PBEsol gives a thin film exposing the (0001) face of Ir4Co (about 11 Å thick ({111} on the underlying cubic axes), with Rh for the outermost Ir) a magnetic moment of 0.4 μB per atom. LDA predicts that the Mg2Pd (100) surface in I4/mcm (9.5 Å film) has a D(E) averaged from about 0.2 eV below to about 0.2 eV above EF of 0.393 states/eV per atom. HSE12s gives the (110) surface of CaLaCuGa in F-43m (12.8 Å film) (remark: doubtful: it includes the strain energy of another functional's geometry) a surface energy γ of 0.8 J/m². HSE06 gives AgTaO3 in P4/mbm a V/N of 12 Å^3/atom. As measured, AgTaO3 (R3c) has a volume of 12.10 Å³/atom (diffraction).